PET-MAD-S 1.6 (machine-learned potential) gives PbC in No. 166 a formation enthalpy of 0.91 eV per atom. SevenNet-0 (machine-learned potential) predicts that BaPdAgIn2 in No. 107 has a lowest optical phonon frequency at Γ (imaginary shown as negative) of 44.92 cm^-1. GGA-PBE predicts that VInO3 in No. 161 has a net spin moment of 0.40 μB per atom. PBEsol+U predicts that ordered Ta0.5Nb0.5AsO5 in No. 6 has a hole effective mass (harmonic mean over directions) of 1.709 m_0. LDA predicts that an atomically thin sheet of Sb2Te3 has an electron affinity (EA) of 4.36 eV. PET-MAD-S 1.6 (machine-learned potential) predicts that MoTaN2 in P-6m2 has a G_Hill of 136.3 GPa, a Young's modulus (Voigt–Reuss–Hill average) of 346.4 GPa, a stiffness matrix element C11 of 431.1 GPa, a stiffness matrix element C12 of 202.0 GPa, a stiffness matrix element C13 of 130.6 GPa and a stiffness matrix element C33 of 479.1 GPa. GGA-PBEsol predicts that ScInSe3 in No. 119 (+3% (001) biaxial strain) has an out-of-plane strain normal to (001) of -1.457 %. GGA-PBE gives ZnV2O6 in No. 12 a formation enthalpy of -2.15 eV per atom. GGA-PBEsol predicts that WMo in Cmmm (+3% shear strain between [100] and [001]) has an average nearest-neighbor distance of 2.679 Å, a distance from tungsten to the closest atom in its first coordination shell of 2.679 Å and a longest W bond length in the first coordination shell of 2.756 Å. PET-OMat-S (machine-learned potential) gives Co3NiSi8 in No. 65 (ε_[100] = +1%, uniaxial) an average volume per atom of 12.9 Å³ per atom. GGA-PBEsol gives L10 AuCu in P4/mmm (+0.5% biaxial strain in the (001) plane) an average volume per atom of 14.5 Å³ per atom. When unstrained AuCu (P4/mmm) is measured, the volume is 14.39 Å³/atom (diffraction). LDA predicts that Zn3InGaO6 in No. 160 (ε_[0001] = +3%, uniaxial) has a hole effective mass (harmonic mean over directions) of 0.795 m_0. GGA-PBE predicts that CoAl5 in No. 123 has a density of states within about 0.2 eV of the Fermi energy of 0.435 states/eV per atom, a direction-averaged Drude plasma frequency of 6.564 eV, a ħω_p,ab of 7.044 eV, a free-carrier plasma energy in the c direction of 5.477 eV, an orientationally averaged ρλ figure of merit of 9.341 10⁻¹⁶ Ω m² and a basal-plane resistivity scaling figure of merit (ρ0λ) of 8.499 10⁻¹⁶ Ω m². rev-vdW-DF2 predicts that Pt3SSe5 in No. 156 has a formation enthalpy of -0.39 eV per atom. r²SCAN gives TaNb5P6 in No. 44 (+1.2% (010) biaxial strain) a theoretical E_gap of 0.00 eV. PET-OMat-S (machine-learned potential) predicts that Ba2FeVO6 in No. 25 (-4.5% biaxial strain in (100), no Poisson relaxation) has an E_strained − E_unstrained of 45.86 meV per atom and a mean in-plane stress (negative in compression) of -13.95 GPa. HSE06@PBE predicts that ordered Ga0.5Al1.5O3 in No. 146 has a theoretical minimum direct band gap of 7.101 eV. Measurements on Ga0.5Al1.5O3 (alloy, R-3c) find a band gap of 7.88 eV (film, XPS energy-loss onset). PET-MAD-S 1.6 (machine-learned potential) predicts that Ba3ZnP2S in No. 123 (1 GPa) (remark: without LO-TO splitting) has an ω_max(Γ) of 419 cm^-1. HSE gives Ca2ScVO6 in No. 87 a theoretical E_gap of 2.92 eV. Tersoff (force field) gives ordered Si0.25Ge0.75 in No. 187 (ε_[1-100] = -1%, uniaxial) a lowest optical phonon frequency at Γ (imaginary shown as negative) of 76.39 cm^-1. revPBE predicts that MnFePtNi9 in No. 99 (+2% (110) biaxial strain) has a net spin moment of 1.02 μB per atom. GGA-PBEsol predicts that BaAuInAs2 in No. 156 (ε_[0001] = -1.5%, uniaxial) has an average volume per atom of 26.8 Å³ per atom. r2SCAN+rVV10 gives 2H-WSe2 in P63/mmc an average volume per atom of 20.7 Å³ per atom. Experimentally, it has a volume of 20.26 Å³/atom (diffraction). GGA-PBE predicts that Mg2Ti3FeC in Fd-3m has a net spin moment of 0.21 μB per atom. LDA predicts that Zn2AsI in No. 160 has a me* of 0.07 m_0. HSE predicts that a sheet of BiSb3S6 has a VBM depth below vacuum of 6.08 eV. MACE-MPA-0 (machine-learned potential) gives PtPd2Ni3Si3 in Amm2 (+1.12% shear strain between [010] and [001]) an E_strained − E_unstrained of 0.313 meV per atom and a shear component of the stress tensor of 0.702 GPa. GGA-PBEsol predicts that La4LuSc3O12 in No. 2 (ε_[001] = +2%, uniaxial) has an E_strained − E_unstrained of 2.751 meV per atom and a uniaxial stress (tension positive) of 3.407 GPa. r²SCAN predicts that La2FeSnO6 in No. 225 (10 GPa) has a net spin moment of 0.41 μB per atom. AM05 predicts that LaYAl2O6 in No. 155 (ε_[0001] = +0.5%, uniaxial) has a theoretical minimum direct band gap of 4.573 eV. GGA-PBEsol gives AlBP2 in P3m1 (remark: without LO-TO splitting) an ω_max(Γ) of 728 cm^-1. LDA predicts that NaI in No. 225 has an isotropic Poisson ratio (VRH) of 0.259, a vL (polycrystal) of 3.039 km/s, a transverse elastic wave velocity in the polycrystal of 1.733 km/s and a θD^el of 182.3 K. Measurements on NaI (Fm-3m) find a Poisson's ratio of 0.274 (298.15 K), a longitudinal speed of sound of 2.72 km/s (298 K), a transverse speed of sound of 1.518 km/s (NaCl structure, polycrystal, derived from elastic constants and density, VRH average) and a Debye temperature of 164 K (cubic, single crystal).